Computed values

At the PET-OMAD-S (machine-learned potential) level, face-centered cubic Re shows a shear modulus (VRH average) of 146.7 GPa, a Young's modulus (Voigt–Reuss–Hill average) of 388.4 GPa, an elastic tensor component C11 of 532.2 GPa, an elastic tensor component C12 of 285.3 GPa, an elastic tensor component C44 of 164.6 GPa and a Poisson's ratio (Voigt–Reuss–Hill average) of 0.324. Experiment gives Re (hcp (A3), P63/mmc) a Poisson's ratio of 0.286. Experiment gives Re (hcp, P63/mmc) a Young's modulus of 460 GPa (293 K, in tension). Experiment gives Re (hexagonal, P63/mmc) a shear modulus of 178 GPa.
According to GGA-PBEsol, GaAl3PAs3 (R3m) has a calculated band gap of 1.28 eV.
According to DFT-LDA, hexagonal Na3P (P63/mmc) has a cell volume per atom of 21.9 Å3/atom. Experiment gives it a volume of 23.32 Å³/atom (165 K, diffraction).
According to GGA-PBEsol, intermetallic Rh3PtNi2Al6 (P4mm, #99) has a cell volume per atom of 13.0 Å3/atom.
At the TPSS level, orthorhombic tridymite (SiO2) (C2221) (+1.5% uniaxial strain along [100], other dimensions held) shows a calculated direct gap Eg,dir of 5.815 eV. In experiments on unstrained SiO2 (P42/mnm), the optical gap is 8.75 eV (single crystal, 290 K, optical absorption threshold).
At the MACE-MPA-0 (machine-learned potential) level, SrSnO3 (P4/mbm) (+1.6% biaxial strain in the (001) plane) shows a cell volume per atom of 14.0 Å3/atom. Experimentally, unstrained SrSnO3 (Pnma) has a volume of 13.13 Å³/atom (diffraction).
According to GGA-PBEsol, L12 Fe3Pt (Pm-3m) has an electronic DOS in a window of about ±0.2 eV centered on the Fermi energy of 1.159 states/eV per atom, an avg. Fermi velocity vF of 3.153 10⁵ m/s, a degree of spin polarisation around EF of -38.96 % and a maximum spin magnetic moment on a single atom of 2.585 μB. In experiments on it, the ordered moment is 2.7 μB (for Fe).
At the GGA-PBEsol level, intermetallic Ti3MoRuCo (P4mm, #99) shows a magnetic moment per atom of 0.04 Bohr magnetons per atom.
According to GGA-PBEsol, the hafnium zinc germanide HfZn2Ge (P4/mmm, #123) has a density ρ of 10.04 g/cm3, a mean NN distance of 2.763 angstrom, a lattice constant a of 3.907 angstrom, a c of 4.140 angstrom and an average distance from the Ge site to its 12 nearest neighbors of 2.818 angstrom.
According to DFT-LDA, the lithium chromium sulfide LiCrS2 (C2/m, #12) (remark: doubtful: it includes the strain energy of another functional's geometry) has a formation energy of -1.17 eV atom⁻¹.
At the DFT-LDA level, the tantalum phosphide TaP (P-6m2, #187) (-1.2% (0001) biaxial strain) (remark: without LO-TO splitting) shows an ω_max(Γ) of 373 cm-1. In the lab, unstrained TaP (non-centrosymmetric body-centred tetragonal (NbAs type), I41md) shows a highest zone-centre phonon of 410.9 cm⁻¹ (single crystal, 300 K, polarized micro-Raman).
At the GW (G0W0 from PBEsol) level, wurtzite GaSb (under 2 GPa pressure) shows a calculated band gap of 0.67 eV. Experiment gives GaSb (P63mc) a band gap of 0.84 eV (nanostructure, monochromated valence EELS onset).
According to r²SCAN, the sodium bismuth zirconium oxide NaBiZr2O6 (R3, #146) has a cell volume per atom of 13.7 Å3/atom.
At the vdW-DF level, C2 Ge3 Si4 Zr1 (R3m, #160) (remark: doubtful: it includes the strain energy of another functional's geometry) shows a formation energy of 0.30 eV atom⁻¹.
At the PBE+D3(BJ) level, Mo1 S3 Se1 V1 (P3m1, #156) shows an electronic DOS in a window of about ±0.2 eV centered on the Fermi energy of 0.237 states/eV per atom, a degree of spin polarisation around EF of -30.48 % and a maximum spin magnetic moment on a single atom of 0.726 μB.
At the rVV10 level, rhombohedral CrCl3 (ε_[11-20] = -2.25%, uniaxial) shows a calculated band gap of 1.69 eV. As measured, unstrained CrCl3 (R-3) has an optical gap of 1.76 eV (single crystal, low-temperature absorbance).
According to DFT-LDA, a 2D sheet of iron bismuth selenide FeBi2Se4 (under an in-plane biaxial strain of +3%) has a workfunction of 5.27 eV.
At the r²SCAN level, the lanthanum zinc boride LaZn3B (Pm-3m, #221) (under 4 GPa pressure) shows a cell volume per atom of 16.6 Å3/atom.
According to HSEsol, As2 Ga1 In4 Sb3 (R3m, #160) has a calculated band gap of 0.00 eV.
According to HSE06@PBE, Al2 As1 P1 (R3m, #160) (-0.5% (0001) biaxial strain) has a calculated direct gap Eg,dir of 2.982 eV.
At the rev-vdW-DF2 level, Ge1 P2 Pb1 (R3m, #160) (under 1.5 GPa pressure) shows a lattice constant a of 3.793 angstrom, a c of 25.28 angstrom, a density ρ of 5.405 g/cm3, a mean NN distance of 2.412 angstrom, a smallest first-neighbour distance of germanium of 2.293 angstrom and a distance from germanium to the furthest atom in its first coordination sphere of 2.413 angstrom.
According to GW (G0W0 from LDA), B1 LiCl has a calculated direct gap Eg,dir of 9.046 eV. Experiment gives it a band gap of 9.5 eV (rock-salt, approximate).
According to GGA-PBE, Ge1 Pb8 Sn1 (R3m, #160) has a density ρ of 7.478 g/cm3, a mean NN distance of 2.948 angstrom, a lattice constant a of 4.871 angstrom, a c of 59.95 angstrom and an average distance from the Pb site to its 4 nearest neighbors of 3.007 angstrom.
According to GGA-PBEsol, PbSn (F222) (+1% biaxial strain in the (100) plane) has an electronic DOS in a window of about ±0.2 eV centered on the Fermi energy of 0.547 states/eV per atom, an E(ε) − E(0) of 1.814 meV atom⁻¹ and an average in-plane stress (tensile positive) of 1.036 GPa.